Calculated properties

1. AgGaBr2I2 in P1, neutral Ga-on-Br antisite (site 1 of 2), 30-atom cell: HSE06 hybrid DFT average displacement of first-nearest-neighbor atoms away from the defect site -0.151 Å, maximum change in position of a host atom 0.884 Å
2. ordered AlGaSe0.25S0.25Te2.5 in P1, No. 1: DFT (PBEsol) average bond length from Se to its 3 closest atoms 2.495 Å
3. KCrTe2 in R-3m, No. 166: MACE-MPA-0 (machine-learned potential) bulk elastic modulus 29 GPa
4. Ca3Cu4 in R-3, No. 148, Au atom occupying a Cu lattice site (site 1 of 3), 1 out of 16: r2SCAN meta-GGA electronic DOS in a window of about ±0.4 eV centered on the Fermi energy 0.432 states/eV per atom
5. Sc5AuAl4 in P4/mmm, No. 123: PET-OMAD-S (machine-learned potential) heat of formation -0.54 eV per atom
6. Sc2S in P6_3mc, No. 186, Cl atom occupying a S lattice site, 1 out of 8: PET-MAD-S 1.6 (machine-learned potential) substitutional energy 1.32 eV
7. TiCuAl in P-6m2, No. 187, (11-20) facet, 8.4 Å thick layer: r2SCAN meta-GGA electron work function 4.51 eV
8. Sr8BiSb5 in I-4, No. 82, neutral Sb vacancy defect (site 2 of 2), 28-atom supercell, elemental reference states: PET-OMat-S (machine-learned potential) defect formation energy 0.67 eV
9. eta-UO3, (100) facet, 13.0 Å thick layer: HLE16 theoretical minimum vertical band gap 1.413 eV [experiment: bulk UO3 (P21): band gap = 2.17 eV (experimental value quoted from Idriss)]
10. chalcopyrite MgSiP2, Re atom occupying a Mg lattice site, 1 out of 16: r2SCAN+D3(BJ) substitutional energy 3.59 eV
11. Cs2TiClBr5 in I4mm, No. 107, (100) facet, 3.7 Å thick layer: HISS+SOC EA 3.92 eV
12. Sr4AuN2I in R-3m, No. 166, neutral Sr vacancy defect (site 2 of 2), 32-atom supercell, elemental reference states: r2SCAN+D3(BJ) (remark: doubtful: it includes the strain energy of another functional's geometry) defect formation energy 4.37 eV
13. IrPt in I4_1/amd, No. 141, (001) facet, 15.5 Å thick layer: DFT-LDA electronic DOS in a window of about ±0.2 eV centered on the Fermi energy 1.260 states/eV per atom
14. MoVC2 in P-3m1, No. 164, (10-10) facet, 5.0 Å thick layer: r2SCAN+D3(BJ)-ATM surface energy γ 2.38 J/m^2
15. LaSc2Ga2 in I4/mmm, No. 139, Ta atom occupying a Sc lattice site, 1 out of 10: r2SCAN meta-GGA substitutional energy 1.21 eV
16. Rh8PbGe5Si2 in P1, No. 1, middle pair: HISS electronic DOS in a window of about ±0.4 eV centered on the Fermi energy 0.303 states/eV per atom
17. Nb6Mo5Al in C2/m, No. 12: HSE06 hybrid DFT electronic DOS in a window of about ±0.4 eV centered on the Fermi energy 0.501 states/eV per atom
18. Ru5Sn7 in I4mm, No. 107, In atom occupying a Sn lattice site (site 3 of 3), 1 out of 21: HSE06 hybrid DFT electronic DOS in a window of about ±0.4 eV centered on the Fermi energy 0.517 states/eV per atom
19. IrGaGe2 in Cmcm, No. 63, (110) facet, 7.1 Å thick layer: HSE06 hybrid DFT theoretical E_gap 0.00 eV
20. Mg4Pt4Zn3In in P-43m, No. 215: HSE06 hybrid DFT max. Γ phonon freq. (computed cell) 269.2 cm⁻¹
21. CoFe in Pm-3m, No. 221: SevenNet-0 (machine-learned potential) volume 11.5 Å³/atom [experiment: volume = 11.66 Å³/atom (diffraction)]
22. Y3Ni2AuIn3 in P-62m, No. 189, (10-10) facet, 19.5 Å thick layer: AM05 (remark: doubtful) electronic DOS in a window of about ±0.2 eV centered on the Fermi energy 0.714 states/eV per atom
23. Cs2InF5 in P4/mmm, No. 123, Sr atom occupying a Cs lattice site, 1 out of 8: HSE06 hybrid DFT theoretical largest gap near EF 6.598 eV, theoretical ε(lowest unoccupied) − ε(highest occupied) 0.000 eV
24. δ-Pd2Al3, Si atom occupying a Pd lattice site, 1 out of 18: DFT (PBEsol) electronic DOS in a window of about ±0.4 eV centered on the Fermi energy 0.221 states/eV per atom